DFT results

Calculations on a Zn substitutional on Pt (ZnPt) in cubic Cu4PtLa (space group No. 216) (1-in-4 replacement) with MS1 yield a mean density of states in a window of roughly ±0.4 eV centred on E_F of 0.456 states/eV per atom.

Calculations on a (010)-oriented orthorhombic ordered Rb0.5K0.5Au surface (space group No. 38) (slab thickness = 4.7 Å) with r2SCAN yield a valence band maximum below the vacuum level of 1.86 eV.

With HSE06, we obtain for trigonal ordered Ba0.5Sr0.5CuSi (space group No. 164) a calculated band gap E_g of 0.00 eV.

When NiLa2O4 (Cmce) is measured, the ordered moment is 1.7 μB (for Ni, roughly, by neutron diffraction). Calculations on low-temperature orthorhombic NiLa2O4 with HISS yield a highest spin magnetic moment among all atomic sites of 1.716 μ_B.

With N12-SX, we obtain for trigonal CdKSbCl6 (space group No. 149) a calculated band gap E_g of 4.37 eV.

With r2SCAN, we obtain for a Si substitutional on P (SiP) in monoclinic AgScP2O7 (space group No. 5) (1-in-6 replacement) a ΔE_sub of -0.07 eV.

Calculations on a Te substitutional on S (TeS) in triclinic ordered PbS0.25Se0.75 (space group No. 2) (1-in-4 replacement) with PET-OMAD-S (machine-learned potential) yield a ΔE_sub of 0.47 eV.

With r2SCAN+SOC, we obtain for an Au substitutional on Pt (Au_Pt) (site 2 of 3) in tetragonal Pt5MoV4 (space group No. 123) (10% Au doping) a mean density of states in a window of roughly ±0.4 eV centred on E_F of 0.759 states/eV per atom.